## α-Fe
GGA-PBEsol results
elastic stiffness coefficient c44: 120.6 GPa
highest spin magnetic moment among all atomic sites: 2.171 Bohr magnetons
observed: C44 = 112 GPa (bcc, extrapolated to 0 K), ordered moment = 2.175 μB (α, for Fe, 300 K, spin moment)

## FeLiPO₄ (space group R-3, rhombohedral)
PET-OMat-S (machine-learned potential) results
remark: not the ground state
elastic stiffness coefficient c44: 9.04 GPa
ν (Hill average): 0.369
polycrystalline longitudinal sound velocity: 5.809 km s⁻¹
vt (polycrystal): 2.648 km s⁻¹
Debye temperature from elastic constants: 389.1 K

## Ge₅SnN₈ (space group I-4, tetragonal)
PET-OMat-S (machine-learned potential) results
elastic stiffness coefficient c44: 115.7 GPa
ν (Hill average): 0.287
Vickers hardness (empirical model): 12.28 GPa
polycrystalline longitudinal sound velocity: 6.887 km s⁻¹
vt (polycrystal): 3.767 km s⁻¹
Debye temperature from elastic constants: 541.9 K

## Sc4Ti3O12 (space group R-3)
SevenNet-l3i5 (machine-learned potential) results
elastic stiffness coefficient c44: 105.8 GPa

## B2 AlSc
GGA-PBE results
elastic stiffness coefficient c44: 88.82 GPa
ν (Hill average): 0.272

## α-quartz GeO₂
SevenNet-l3i5 (machine-learned potential) results
elastic stiffness coefficient c44: 33.57 GPa
ν (Hill average): 0.227
polycrystalline longitudinal sound velocity: 4.274 km s⁻¹
vt (polycrystal): 2.540 km s⁻¹
Debye temperature from elastic constants: 344.1 K
observed: C44 = 37 GPa (single crystal, Brillouin scattering), longitudinal speed of sound = 4.1 km/s (α-quartz, polycrystal), transverse speed of sound = 2.55 km/s (α-quartz, polycrystal); GeO2 (amorphous, vitreous): Poisson's ratio = 0.19 (77 K); GeO2 (tetragonal, P42/mnm): Debye temperature = 870 K

## scandium tantalum oxide (ScTaO₄) (space group I-4m2, tetragonal)
MACE-MPA-0+D3(BJ) (machine-learned potential) results
elastic stiffness coefficient c44: 38.43 GPa
ν (Hill average): 0.354
polycrystalline longitudinal sound velocity: 6.384 km s⁻¹
vt (polycrystal): 3.038 km s⁻¹
Debye temperature from elastic constants: 429.4 K

## CuAu-ordered Ga2SbAs (space group P-4m2)
DFT-LDA results
elastic stiffness coefficient c44: 45.74 GPa
ν (Hill average): 0.253
Vickers hardness (empirical model): 5.487 GPa
polycrystalline longitudinal sound velocity: 4.462 km s⁻¹
vt (polycrystal): 2.566 km s⁻¹
Debye temperature from elastic constants: 289.1 K

## Pb₂CGe (space group R3m, rhombohedral)
PET-OMat-S (machine-learned potential) results
elastic stiffness coefficient c44: 17.99 GPa

## lead tin sulfide (Pb₂SnS₃) (space group P-3m1, trigonal)
PET-OMat-S (machine-learned potential) results
elastic stiffness coefficient c44: 42.04 GPa
ν (Hill average): 0.289
polycrystalline longitudinal sound velocity: 3.677 km s⁻¹
vt (polycrystal): 2.004 km s⁻¹
Debye temperature from elastic constants: 223.7 K

## rock-salt TaC
r2SCAN+rVV10 results
elastic stiffness coefficient c44: 190.8 GPa
observed: C44 = 153 GPa (B1, single crystal, ultrasonics)

## NbPtAl₂ intermetallic (space group I-4m2, tetragonal)
MACE-MPA-0 (machine-learned potential) results
elastic stiffness coefficient c44: 61.64 GPa
ν (Hill average): 0.361

## In₂PAs (space group P3m1, trigonal)
PET-MAD-S 1.6 (machine-learned potential) results
elastic stiffness coefficient c44: 22.98 GPa
ν (Hill average): 0.301
Vickers hardness (empirical model): 4.184 GPa
polycrystalline longitudinal sound velocity: 4.349 km s⁻¹
vt (polycrystal): 2.319 km s⁻¹
Debye temperature from elastic constants: 257.0 K

## La2NiAlO6 (space group P4/mmm)
PET-OMat-S (machine-learned potential) results
elastic stiffness coefficient c44: 107.8 GPa
ν (Hill average): 0.247
polycrystalline longitudinal sound velocity: 6.821 km s⁻¹
vt (polycrystal): 3.952 km s⁻¹
Debye temperature from elastic constants: 582.5 K

## hcp Zn (space group P63/mmc)
MACE-MPA-0 (machine-learned potential) results
elastic stiffness coefficient c44: 17.57 GPa
ν (Hill average): 0.322
polycrystalline longitudinal sound velocity: 3.440 km s⁻¹
vt (polycrystal): 1.765 km s⁻¹
Debye temperature from elastic constants: 237.6 K
observed: C44 = 38.3 GPa (hcp), Poisson's ratio = 0.249 (isotropic), longitudinal speed of sound = 4.17 km/s (plate (bulk) velocity), transverse speed of sound = 2.4 km/s (isotropic), Debye temperature = 327 K (low-temperature value)

## calcium mercury oxide (Ca₃HgO₄) (space group P4/mmm, tetragonal)
SevenNet-l3i5 (machine-learned potential) results
elastic stiffness coefficient c44: 54.00 GPa
ν (Hill average): 0.275
polycrystalline longitudinal sound velocity: 5.656 km s⁻¹
vt (polycrystal): 3.150 km s⁻¹
Debye temperature from elastic constants: 429.0 K

## SnSi9 (space group I-4m2)
SevenNet-l3i5 (machine-learned potential) results
elastic stiffness coefficient c44: 45.86 GPa
ν (Hill average): 0.280
Vickers hardness (empirical model): 6.109 GPa
polycrystalline longitudinal sound velocity: 6.838 km s⁻¹
vt (polycrystal): 3.779 km s⁻¹
Debye temperature from elastic constants: 448.9 K

## Ga₅P₄As (space group I-4, tetragonal)
GFN1-xTB (tight binding) results
elastic stiffness coefficient c44: 45.07 GPa
ν (Hill average): 0.273
Vickers hardness (empirical model): 5.396 GPa
polycrystalline longitudinal sound velocity: 5.351 km s⁻¹
vt (polycrystal): 2.991 km s⁻¹
Debye temperature from elastic constants: 349.8 K

## vanadium tantalum niobium carbide (VTaNbC₃) (space group I4mm, tetragonal)
SevenNet-l3i5 (machine-learned potential) results
elastic stiffness coefficient c44: 111.0 GPa
ν (Hill average): 0.291
polycrystalline longitudinal sound velocity: 7.747 km s⁻¹
vt (polycrystal): 4.206 km s⁻¹
Debye temperature from elastic constants: 633.4 K

## yttrium scandium indium nitride (Y₃Sc₂InN₆) (space group P3m1, trigonal)
PET-OMAD-S (machine-learned potential) results
elastic stiffness coefficient c44: 100.4 GPa
ν (Hill average): 0.238
polycrystalline longitudinal sound velocity: 7.342 km s⁻¹
vt (polycrystal): 4.305 km s⁻¹
Debye temperature from elastic constants: 605.4 K

## Pt
GGA-PBEsol results
elastic stiffness coefficient c44: 76.57 GPa
observed: C44 = 76.5 GPa (fcc)

## Mg₂AsBr (space group R3m, rhombohedral)
DFT-LDA results
remark: doubtful
elastic stiffness coefficient c44: 8.14 GPa
ν (Hill average): 0.364
polycrystalline longitudinal sound velocity: 3.733 km s⁻¹
vt (polycrystal): 1.727 km s⁻¹
Debye temperature from elastic constants: 190.3 K

## TiHf₂C₂O (space group I4/mmm, tetragonal)
SevenNet-0 (machine-learned potential) results
elastic stiffness coefficient c44: 97.65 GPa
ν (Hill average): 0.275
polycrystalline longitudinal sound velocity: 6.112 km s⁻¹
vt (polycrystal): 3.408 km s⁻¹
Debye temperature from elastic constants: 499.1 K

## wurtzite MgO
SevenNet-0 (machine-learned potential) results
elastic stiffness coefficient c44: 49.47 GPa
ν (Hill average): 0.324
polycrystalline longitudinal sound velocity: 7.811 km s⁻¹
vt (polycrystal): 3.989 km s⁻¹
Debye temperature from elastic constants: 577.2 K
observed: MgO (Fm-3m): Poisson's ratio = 0.183 (300 K, isotropic average from single-crystal constants), longitudinal speed of sound = 9.71 km/s (298 K); MgO (periclase, Fm-3m): Debye temperature = 946 K (single crystal); MgO (rock salt, Fm-3m): transverse speed of sound = 6.051 km/s (298 K, Hill average from single-crystal constants, ultrasonic pulse)

## Sn2SeTe (space group R-3m)
PET-OMat-S (machine-learned potential) results
elastic stiffness coefficient c44: 36.11 GPa
ν (Hill average): 0.313
polycrystalline longitudinal sound velocity: 3.327 km s⁻¹
vt (polycrystal): 1.736 km s⁻¹
Debye temperature from elastic constants: 185.7 K

## cadmium zinc tin oxide (CdZnSn₂O₆) (space group R3, rhombohedral)
MACE-MPA-0 (machine-learned potential) results
elastic stiffness coefficient c44: 17.73 GPa

## HfZrO4 (space group I-4m2)
MACE-MPA-0 (machine-learned potential) results
elastic stiffness coefficient c44: 20.04 GPa
ν (Hill average): 0.390
polycrystalline longitudinal sound velocity: 5.773 km s⁻¹
vt (polycrystal): 2.454 km s⁻¹
Debye temperature from elastic constants: 337.6 K

## copper zirconium antimonide (Cu₂ZrSb₂) (space group P-3m1, trigonal)
PET-OMAD-S (machine-learned potential) results
elastic stiffness coefficient c44: 22.62 GPa
ν (Hill average): 0.306
polycrystalline longitudinal sound velocity: 3.776 km s⁻¹
vt (polycrystal): 1.997 km s⁻¹
Debye temperature from elastic constants: 244.1 K

## indium aluminum nitride (InAlN₂) (space group P3m1, trigonal)
SevenNet-0 (machine-learned potential) results
elastic stiffness coefficient c44: 65.28 GPa
ν (Hill average): 0.300
Vickers hardness (empirical model): 11.48 GPa
polycrystalline longitudinal sound velocity: 7.084 km s⁻¹
vt (polycrystal): 3.788 km s⁻¹
Debye temperature from elastic constants: 531.6 K

## CaMnBi₂ intermetallic (space group I-4m2, tetragonal)
PET-OMat-S (machine-learned potential) results
elastic stiffness coefficient c44: 14.43 GPa
ν (Hill average): 0.308
polycrystalline longitudinal sound velocity: 2.884 km s⁻¹
vt (polycrystal): 1.520 km s⁻¹
Debye temperature from elastic constants: 166.9 K
observed: CaMnBi2 (P4/nmm): Debye temperature = 279 K (from Debye fit of unit-cell volume versus temperature, 5-295 K, X-ray powder diffraction)

## MoSeTe (space group P-6m2)
SevenNet-0+D3(BJ) (machine-learned potential) results
elastic stiffness coefficient c44: 8.13 GPa

## PbGeSi₁₄ (space group P-42m, tetragonal)
PET-OMAD-S (machine-learned potential) results
elastic stiffness coefficient c44: 52.31 GPa
ν (Hill average): 0.275
polycrystalline longitudinal sound velocity: 6.434 km s⁻¹
vt (polycrystal): 3.587 km s⁻¹
Debye temperature from elastic constants: 430.1 K